Simulation summary

According to PBEsol, stolzite (PbWO₄) has a cell volume per atom of 15 Å³/atom. Experiment gives PbWO4 (I41/a) a volume of 14.99 Å³/atom (290 K, diffraction).
According to revPBE+D3(BJ), a 2D slab of rhombohedral AuGaS₂ (gold gallium sulfide) [R3m, no. 160] (4-layer-thick film) has a N(E) within ~0.2 eV of EF of 0.233 states/eV per atom.
According to PBE, fcc In has a cell volume per atom of 27 Å³/atom. As measured, In (I4/mmm) has a volume of 25.49 Å³/atom (diffraction).
At the PBE level, YSc2AlN4 [P2/m] shows an effective mass of electrons of 0.22 mₑ.
At the PET-OMAD-S (machine-learned potential) level, CuGaAsCl [Cc] (remark: without LO-TO splitting) shows a maximum zone-center phonon frequency (no LO-TO splitting) of 293 cm⁻¹.
At the PBEsol level, a Ge-for-Si substitution (next to 2 Ni) in orthorhombic Hf₃Ni₂Si₃ (hafnium nickel silicide) [Cmcm, no. 63] (Ge doping level: 16.7%) shows a unit-cell edge length a of 3.812 Å, a b-axis lattice constant of 9.812 Å, a unit cell dimension c of 12.81 Å, an average nearest-neighbor distance at the 2-coordinate dopant site of 2.445 Å and a relative change in volume per atom of 0.735 %.
According to LAK, the (110) surface of Li4NH [I41/a] (6.8 Å film) has a valence band maximum below the vacuum level of 3.4 eV.
According to PBE, a sheet of B2CSe [R3m] (1 layer) has a hole effective mass mh* harmonically averaged over directions of 0.253 mₑ.
According to r2SCAN, a neutral Ga-on-In antisite defect (site 4 of 4) in monoclinic In₄Ga₂P₃As₃ [Cm, no. 8] (supercell of 36 atoms) has an average outward movement of the atoms coordinating the defect site of -0.142 Å and a maximum displacement of a host atom from its unrelaxed position of 0.150 Å.
At the r2SCAN level, a trigonal InBNP(112̄0) slab [P3m1, no. 156] (6.8 Å thick) shows an electron affinity (EA) of 4.2 eV.
According to PBEsol, In4Ga2P3Sb2As [Cm] has a mean Sb–neighbor distance (4 nearest neighbors) of 2.753 Å and a mean As–neighbor distance (4 nearest neighbors) of 2.572 Å.
At the r²SCAN+D3(BJ) level, a Cl-for-Te substitution (site 2 of 6) in rhombohedral InSb₃Te₆ [R3m, no. 160] (on 1 of 24 sublattice sites) (remark: doubtful) shows a N(E) within ~0.4 eV of EF of 0.176 states/eV per atom.
At the PBEsol level, orthorhombic TaNbO₅ (tantalum niobium oxide) [Pmc2₁, no. 26] shows a calculated width of the largest electronic gap close to EF of 2.728 eV and a calculated energy gap between occupied and unoccupied states of 2.728 eV.
At the PBE+D3(BJ) level, a 2D slab of orthorhombic ordered W₀.₅Mo₀.₅S₂ [Pmmn, no. 59] (number of layers: 1) shows an energy of cleavage of 0.5 J m⁻².
At the PBE level, the (101̄0) face of hexagonal NaSrP (sodium strontium phosphide) [P6̄2m, no. 189] (13.3 Å thick) shows a mean nearest-neighbour distance of 2.954 Å, a film thickness (nucleus to nucleus) of 12.02 Å and a shortest interatomic distance d_min of 2.825 Å.
According to PBE, the (110) surface of Na2Te [Fm-3m] (12.9 Å film) has a mean nearest-neighbour distance of 3.117 Å, a film thickness (nucleus to nucleus) of 10.33 Å and a shortest interatomic distance d_min of 3.076 Å.
According to LDA, a monoclinic PdNiGeSi(001) slab [P2₁/m, no. 11] (12.0 Å thick) has a workfunction of 4.8 eV.
According to PBEsol, the (001) surface of Si [C2/m] (17.4 Å film, hydrogen-capped) has an electron affinity (EA) of 3.9 eV.
At the PBE0@PBE level, a neutral S-on-Se antisite defect in tetragonal ordered CdS₀.₅Se₀.₅ [P4̄m2, no. 115] (supercell of 32 atoms) shows a calculated width of the largest electronic gap close to EF of 2.303 eV and a calculated energy gap between occupied and unoccupied states of 2.303 eV.
At the PBE+D3(BJ) level, the (110) face of cubic KF (potassium fluoride) [Fm3̄m, no. 225] (9.4 Å thick) shows an electron affinity (EA) of 0.9 eV.
At the LDA level, a neutral Y-on-Sc antisite in Y2ScAlN4 [R-3m] (32-atom cell) shows an average outward movement of the atoms coordinating the defect site of 0.060 Å and a maximum displacement of a host atom from its unrelaxed position of 0.061 Å.
At the PBE+D3(BJ) level, a 2D slab of 3R-ZrCl₂ [R3m, no. 160] (5-layer-thick film) (remark: doubtful) shows an electron affinity (EA) of 3.1 eV.
According to PBEsol, tetragonal TaAs (tantalum arsenide) [I4₁md, no. 109] has a cell volume per atom of 17 Å³/atom.
At the LDA level, a monoclinic Fe₂SbAsS₂(010) slab [Pc, no. 7] (17.4 Å thick) (remark: doubtful) shows a valence band maximum below the vacuum level of 4.9 eV.